DFT results

NaBa4Bi3O (I4/mcm)
functional: PBEsol
average volume per atom: 35.7 A^3/atom

CsCdF2I (Pmmm, #47)
functional: PBE+D3(BJ)
calculated Eg: 2.26 eV

germanium selenide (P6_3/mmc, #194)
functional: LDA
heat of formation: -0.17 eV/atom
experiment: GeSe (Pnma): formation enthalpy = -50.3 kJ/mol (298.15 K, fluorine combustion calorimetry)

LuBiAl2O6 (R32)
functional: HSE06@PBE
calculated lowest direct band-gap energy E_dir: 3.775 eV

Si5C3Ge2 (I-4m2, #119), under uniaxial strain of +3.6% in the [001] direction
functional: PBE
remark: doubtful
strain-induced change in total energy: 8.469 meV atom⁻¹

beta-Zr2N2S
functional: PBE
calculated lowest direct band-gap energy E_dir: 1.642 eV

iridium platinum palladium silicide IrPt2PdSi4 (Pm, #6), +2% (001) biaxial strain
functional: r2SCAN
cell length a: 5.634 Å
unit-cell edge length b: 3.633 Å
lattice parameter c: 5.910 Å
density: 11.00 g cm⁻³
average distance from each atom to its closest neighbor: 2.417 Å
shortest Pd–neighbor distance in the first coordination shell: 2.422 Å

Ga2MnGeTe5 (P3m1, #156)
functional: HSE03
maximum site-projected spin moment: 4.209 μ_B

vanadium niobium tantalum carbide V2NbTa2C5 (Cm, #8), shear strain of +2.4% between the [100] and [010] directions
functional: PBE
electronic density of states near the Fermi level (within about 0.2 eV): 0.371 states/eV per atom
strain-induced change in total energy: 4.646 meV atom⁻¹
tangential stress: 5.775 GPa

B2 MgAg (Pm-3m), +3% biaxial strain in the (001) plane, other dimensions held
functional: PET-OMAD-S (machine-learned potential)
remark: without LO-TO splitting
ω_max(Γ): 187 cm⁻¹

Hg3SeTe2 (P-3m1), on the lattice of Cd3SeTe2
functional: PBE
electronic density of states near the Fermi level (within about 0.2 eV): 0.567 states/eV per atom

ordered AlSb0.25As0.75 (P-43m, #215)
functional: r2SCAN
remark: doubtful
mean high-frequency relative permittivity: 8.856

Al-Cu compound AlCu (P4/nmm, #129)
functional: WC
heat of formation: -0.15 eV/atom
experiment: AlCu (η2, C2/m): formation enthalpy = -0.207 eV/atom

tantalum tungsten molybdenum phosphide TaW2MoP4 (Cm, #8), -0.8% (001) biaxial strain
functional: PET-OMAD-S (machine-learned potential)
strain-induced change in total energy: 2.753 meV atom⁻¹
average in-plane stress (σxx + σyy)/2 (tensile > 0): -3.810 GPa

bismuth chromite (P4mm, #99), external pressure of 6 GPa
functional: SevenNet-0 (machine-learned potential)
average volume per atom: 11.9 A^3/atom
experiment: BiCrO3 (C2/c) at ambient pressure: volume = 11.78 Å³/atom (7 K, diffraction)

MgGe2TeO6 (Fm-3m)
functional: PBE
density: 5.376 g cm⁻³
average distance from each atom to its closest neighbor: 2.100 Å
cell length a: 7.861 Å
average of the 12 shortest interatomic distances from the Ge site: 2.780 Å

rutile MgF2 (P42/mnm)
functional: GW (G0W0@PBE)
calculated lowest direct band-gap energy E_dir: 11.05 eV
experiment: band gap = 12.4 eV (reflectance)

KNaGeF6 (F-43m, #216), -1.5% (001) biaxial strain
functional: PBE
density: 2.958 g cm⁻³
average distance from each atom to its closest neighbor: 1.998 Å
shortest Na–neighbor distance in the first coordination shell: 2.253 Å
first-shell Na bond distance (max.): 2.349 Å
out-of-plane strain ε⊥ for the (001) orientation: 0.969 %

CdMgSSe (P3m1)
functional: CHGNet 0.3.0 (machine-learned potential)
average volume per atom: 26.6 A^3/atom

NaLaSn2O6 (I-42m)
functional: rev-vdW-DF2
remark: doubtful
directional harmonic mean hole mass ⟨1/mh*⟩⁻¹: 1.563 m₀

anatase-type ZrO2 (I41/amd)
functional: rigid-ion Morse (force field)
relative total energy (Pca21 phase taken as zero): 48.40 meV atom⁻¹

titanium vanadium oxide TiVO4 (I-4m2, #119)
functional: LAK
remark: doubtful: it includes the strain energy of another functional's geometry
heat of formation: -3.01 eV/atom

In3AlP3Bi (Amm2, #38)
functional: PBE
heat of formation: -0.03 eV/atom

silica (Fd-3m, #227), +1% equibiaxial strain in (111), other strain components zero
functional: mBJ
calculated lowest direct band-gap energy E_dir: 8.626 eV
experiment: unstrained SiO2 (P42/mnm): optical gap = 8.75 eV (single crystal, 290 K, optical absorption threshold)